Computed values

With DFT-r2SCAN, we obtain for hexagonal Al$_{2}$La (P6/mmm, no. 191) an ε$_{2}$^inter(3 eV) of 12 and an ε$_{2}$^inter(5 eV) of 9.5.
With DFT-r2SCAN, we obtain for cubic PdFe$_{4}$Nb (F-43m, no. 216) a real part of the relative permittivity at 633 nm of -0.69 and an imaginary part of the dielectric constant at a wavelength of 633 nm of 27.
Calculations on triclinic BiTe$_{2}$Br$_{4}$ (P-1, no. 2) with r2SCAN+rVV10 shifted to the HSE06 gap yield a refractive index in the long-wavelength limit of 2.71, a high-frequency dielectric constant ε$_{∞}$ of 7.34, a refractive index at a wavelength of 589 nm of 2.42, a static electronic birefringence of 0.651, a birefringence Δn at 589 nm of 0.362 and a direct optical absorption onset E$_{onset}$ at 1 μm⁻¹ of 1.43 eV.
With DFT-r2SCAN, we obtain for monoclinic MoNb$_{3}$Ti (Cm, no. 8) a number of electrons in occupied 3d states per Ti atom of 2.8, an occupied Ti 3d band center relative to the Fermi level of -1.42 eV, a number of electrons in occupied 4d states per Nb atom of 4.3, an occupied Nb 4d band center relative to the Fermi level of -1.76 eV, a number of electrons in occupied 4d states per Mo atom of 5.3 and an occupied Mo 4d band center relative to the Fermi level of -1.95 eV.
With DFT-r2SCAN, we obtain for tetragonal MgY$_{2}$ (P4/mmm, no. 123) a normalized volume derivative of the magnetic moment, (V/M)(dM/dV) of 0.42 and a modulus of hydrostatic compression of 41.9 GPa.
With DFT-r2SCAN, we obtain for tetragonal Sb$_{2}$O$_{9}$S$_{2}$ (P4$_{1}$2$_{1}$2, no. 92) an E(VB) − E(VB−1) of 0.00 eV.
With r2SCAN+rVV10 shifted to the HSE06 gap, we obtain for tetragonal TcRb$_{2}$Br$_{5}$Cl (I4mm, no. 107) a calculated onset–gap separation (E$_{onset}$ − E$_{gap}$) of 0.26 eV, a direct optical absorption onset E$_{onset}$ at 10 μm⁻¹ of 3.00 eV, a linear absorption coefficient (direct transitions, 589 nm) of 0.00 per μm and a maximum theoretical PV efficiency for a 0.5-micrometer-thick absorber (direct absorption only) of 6.3 %.
Calculations on tetragonal In$_{4}$AuSr$_{5}$ (P4/mmm, no. 123) with DFT-r2SCAN yield a Sr–Au nearest-neighbor distance of 3.36 Å and a Sr–In nearest-neighbor distance of 3.47 Å.
Calculations on trigonal CaSrPCl (P3m1, no. 156) with r2SCAN+rVV10 yield a Ca–Cl nearest-neighbor distance of 2.75 Å, a Ca–P nearest-neighbor distance of 2.81 Å and a Sr–P nearest-neighbor distance of 3.05 Å.
With DFT-r2SCAN, we obtain for Pd3Se (Immm) an energy width ΔE of the hyperbolic window of 0.00 eV and an avg. Im ε$_{inter}$ for λ from 800 to 2500 nm of 27.
Calculations on monoclinic V$_{2}$PdO$_{6}$ (C2/c, no. 15) with r2SCAN shifted to the HSE06 gap yield a calculated onset–gap separation (E$_{onset}$ − E$_{gap}$) of 0.57 eV, a direct optical absorption onset E$_{onset}$ at 10 μm⁻¹ of 2.93 eV, a linear absorption coefficient (direct transitions, 589 nm) of 0.013 per μm and a maximum theoretical PV efficiency for a 0.5-micrometer-thick absorber (direct absorption only) of 10.6 %.
Calculations on tetragonal Sn$_{2}$PtPdBa (P4/nmm, no. 129) with DFT-r2SCAN yield an electric field gradient V$_{zz}$ at Ba of 2.33 ×10²¹ V/m², a Ba-site field-gradient asymmetry parameter of 0.00, an unsigned quadrupole coupling constant (QCC) of Ba of 13.3 MHz, a highest NQR transition frequency for Ba of 6.65 MHz, an electric field gradient V$_{zz}$ at Pd of 7.55 ×10²¹ V/m² and a Pd-site field-gradient asymmetry parameter of 0.00.
With DFT-r2SCAN, we obtain for rhombohedral PtBa$_{2}$Li$_{2}$O$_{6}$ (R-3m, no. 166) a Li–O nearest-neighbor distance of 1.78 Å, a Pt–O nearest-neighbor distance of 1.95 Å and a Ba–O nearest-neighbor distance of 2.85 Å.
With r2SCAN+U+rVV10, we obtain for tetragonal MoCs$_{2}$Br$_{2}$Cl$_{4}$ (I4/mmm, no. 139) an electric field gradient V$_{zz}$ at Cl of 11.0 ×10²¹ V/m², a Cl-site field-gradient asymmetry parameter of 0.58, an unsigned quadrupole coupling constant (QCC) of Cl of 21.8 MHz and a highest NQR transition frequency for Cl of 11.5 MHz.
Calculations on BaAgPoF (P4/nmm) with r2SCAN+rVV10 yield an ab-plane hole mass of 0.39 m0.
Calculations on the 99Ru Mössbauer spectrum of rhombohedral PtRhRu$_{2}$La$_{6}$ (R3, no. 146) with DFT-r2SCAN yield an average Mössbauer isomer shift (IS) referenced to ruthenium metal of 0.14 mm/s.
With r2SCAN shifted to the HSE06 gap, we obtain for Sr2DyCu2GaO7 (Ima2) a refractive index n$_{a}$ at 589 nm of 1.94, an index of refraction along b at a wavelength of 589 nm of 2.37 and a refractive index n$_{c}$ at 589 nm of 2.35.
With DFT-r2SCAN, we obtain for monoclinic AgNiLa$_{2}$ (P2$_{1}$/m, no. 11) a single-crystal elastic constant C11 of 59.7 GPa, a single-crystal elastic constant C12 of 49.4 GPa, a single-crystal elastic constant C13 of 43.0 GPa, a single-crystal elastic constant C22 of 75.8 GPa, a single-crystal elastic constant C23 of 44.9 GPa and a single-crystal elastic constant C33 of 66.3 GPa.
Calculations on tetragonal MgSc$_{2}$H$_{2}$ (I4/mmm, no. 139) with DFT-r2SCAN yield an unscreened free-carrier plasma energy ħω_p of 3.43 eV, a minimum unscreened plasma energy over polarizations of 2.25 eV, a first (lowest) plasmon energy of 8.48 eV, a −Re(ε)/Im(ε) at a wavelength of 633 nm of 0.35, an α$_{s}$ (opaque sample) of 47 % and a luminous transmittance T$_{lum}$ for a 10 nm thin film of 32 %.
Calculations on rhombohedral InMgBi$_{2}$O$_{6}$ (R3, no. 146) with DFT-r2SCAN yield a DOS effective mass m$_{d}$* of the conduction band of 1.1 m0, a N$_{c}$ at 300 K of 2.7e+19 cm^-3, a separation between the lowest conduction band and the next one of the same spin of 3.98 eV, a ΔE from CBM to opposite-spin CBM of 3.33 eV, an effective mass (holes) of 3.8 m0 and a hole DOS effective mass of 9.9 m0.
With r2SCAN+rVV10, we obtain for orthorhombic C$_{8}$H$_{12}$S$_{2}$ (Cmce, no. 64) an average volume per atom of 9 Å³ per atom. When C8H12S2 (Cmce) is measured, the volume is 9.79 Å³/atom (293 K, diffraction).
With DFT-HSE06, we obtain for C12H30N2O7 (R3) a calculated band gap of 6.6 eV.
With DFT-HSE06, we obtain for monoclinic MgBa$_{2}$F$_{6}$ (P2$_{1}$/c, no. 14) a calculated band gap of 9.1 eV.
Calculations on tetragonal Zn$_{5}$TiMg$_{4}$ (P4/mmm, no. 123) with DFT-r2SCAN yield a formation energy from the elements of -0.1 eV/atom.
With DFT-r2SCAN, we obtain for tetragonal ordered ZrPdCuIn$_{0.5}$Al$_{0.5}$ (P-4m2, no. 115) a position of the reflectivity dip of 420 nm and a reflectivity at the dip wavelength of 37 %.
With DFT-r2SCAN, we obtain for orthorhombic RhFe$_{5}$Ti$_{6}$ (Cmmm, no. 65) an average volume per atom of 13 Å³ per atom.
Calculations on YZnAl (P-6m2) with DFT-r2SCAN yield a bulk resistivity times mean free path along the axis where the product is largest of 14.5 ×10⁻¹⁶ Ω m².
With DFT-r2SCAN, we obtain for hexagonal Ga$_{3}$Pd$_{2}$RuSc$_{3}$ (P-62m, no. 189) a D(E$_{F}$) of 0.61 per eV per atom.
With DFT-r2SCAN, we obtain for orthorhombic AuRh$_{6}$Nb$_{5}$ (Immm, no. 71) a real part of the relative permittivity at 633 nm of -1.5 and an imaginary part of the dielectric constant at a wavelength of 633 nm of 33.
Calculations on monoclinic C$_{11}$H$_{8}$N$_{2}$ (Cc, no. 9) with r2SCAN+rVV10 yield an E$_{hull}$ of 171 meV/atom, an E$_{coh}$ per atom of 5.38 eV/atom and a density of 1.43 g/cc.
Calculations on orthorhombic Bi$_{3}$Au$_{11}$ (Immm, no. 71) with DFT-r2SCAN yield a L* (CIELAB colour) of 86, an a* value of -1, a colour coordinate b* of 5 and a CIE 1976 a,b chroma of 5.
Calculations on La8RhSb2 (C2/m) with DFT-r2SCAN yield a formation energy from the elements of -0.7 eV/atom.